DFT results

RPBE predicts that Co$_2$MnNi (space group Pmm2, #25) has an electronic DOS in a window of about ±0.2 eV centered on the Fermi energy of 1.394 states/eV per atom, a mean carrier speed at the Fermi energy of 1.996 10⁵ m/s, a spin polarization near the Fermi level of -2.99 % and a maximum site-projected spin moment of 2.717 Bohr magnetons.
PBEsol gives Mg5S3Se2 (space group R3m) an electron band mass of 0.23 m_0.
LDA gives HfN$_4$Nb$_2$V (space group P2/m, #10) an electronic DOS in a window of about ±0.2 eV centered on the Fermi energy of 0.540 states/eV per atom.
GLLB-SC predicts that a 2D form of As$_2$Te$_3$ (in-plane ε$_{xx}$ = ε$_{yy}$ = +2.4%) has a m$_h$* (harmonic average over directions) of 0.377 m_0.
PBE+U gives Li2CuFeO3 (space group P42/mnm, No. 136) a magnetic moment of 0.71 μB/atom.
PBE predicts that A15 GaMo$_3$ (biaxially strained by +2% in the (001) plane, cell otherwise fixed) has a calculated VBM–CBM gap of 0.00 eV. Experiment gives unstrained GaMo3 (A15, Pm-3n) a band gap of 0 eV (a metal, no gap).
PBEsol gives NbO$_{10}$Ta$_3$ (space group Pm, #6) (remark: doubtful) an electron band mass of 0.44 m_0.
vdW-DF-C09 predicts that Ag$_2$F$_6$InSc (space group Fm-3m, #225) has a calculated lowest direct bandgap of 0.405 eV.
PBE gives C$_5$Ge$_2$Si$_4$Sn$_3$ (space group Cm, #8) an electronic DOS in a window of about ±0.4 eV centered on the Fermi energy of 0.210 states/eV per atom.
revPBE gives PtAl2 (space group P4/mmm) an atomic volume of 18.1 Å³/atom. In the lab, PtAl2 (Fm-3m) shows a volume of 17.20 Å³/atom (diffraction).
PBE gives ε-Ag3Sn (space group Pmmn) (+1.5% biaxial strain in the (010) plane) (remark: doubtful) a strain-induced change in total energy of 3.188 meV per atom.
PBE predicts that MnAuAl4 (space group I422) has a magnetic moment of 0.38 μB/atom.
r²SCAN gives GeSi$_7$W$_4$ (space group Amm2, #38) an atomic volume of 13.6 Å³/atom.
PBEsol gives BaAlSi (space group P-6m2) (-0.5% biaxial strain in the (0001) plane) a lowest optical phonon frequency at Γ (imaginary shown as negative) of 114.9 1/cm.
PBEsol predicts that LuO$_6$Y$_3$ (space group R3, #146) ((0001) biaxial strain, ε = +1.2%) (remark: doubtful) has a m$_h$* (harmonic average over directions) of 1.457 m_0.
LDA gives Si$_3$Sn (space group R3m, #160) ((0001) biaxial strain, ε = +3%) (remark: doubtful: the gap is so narrow that the bands may be crossed or inverted) a calculated VBM–CBM gap of 0.05 eV.